DFT (PBE) run on silver lanthanum oxide (AgLaO2) [R-3m], at the lattice parameters of KLaO2 finished: calculated lowest direct bandgap = 2.075 eV
PW91 run on FeCo3PtNi3 [P4mm], +2% uniaxial strain along [001] finished: total magnetic moment per atom = 1.3 μ_B/atom
DFT (PBE) run on tantalum vanadium nitride (TaVN) [P3m1], at the lattice parameters of TaNbN finished: density of states within about 0.2 eV of the Fermi energy = 0.540 states/eV per atom, ⟨vF⟩ = 4.092 10⁵ m/s, Drude ħω_p (rms average over x, y and z) = 4.407 eV, Drude ħω_p (ab-plane component) = 4.320 eV, unscreened plasma frequency along c = 4.576 eV, ρ0λ averaged over transport directions = 11.65 10⁻¹⁶ Ω m²
PET-OMat-S (machine-learned potential) run on KBe2BO3F2 [R32], pressure: 15 GPa finished: V/N = 9 Å3/atom [experiment: KBe2BO3F2 (R32) at ambient pressure: volume = 11.78 Å³/atom (diffraction)]
EAM (force field) run on NiAl intermetallic [R-3m], (0001) biaxial strain, ε = +1.6% finished: V/N = 13 Å3/atom [experiment: unstrained NiAl (Pm-3m): volume = 11.96 Å³/atom (diffraction)]
r2SCAN meta-GGA run on barium strontium hafnium oxide (BaSrHf2O6) [Imm2] finished: V/N = 14 Å3/atom
DFT (PBEsol) run on ordered AlAs0.4Sb0.6 [I-4m2], (001) biaxial strain, ε = +0.5% finished: lowest zone-center optical phonon frequency (negative if imaginary) = 53.18 cm-1
AM05 run on ordered W0.25Mo0.75N [Cmce] (remark: doubtful: the cells may differ in a second way, such as a distortion that only some of them made, so their differences needn't come from the stated change) finished: density of states within about 0.4 eV of the Fermi energy = 0.451 states/eV per atom, energy relative to the P63mc ordering = 5.912 meV/atom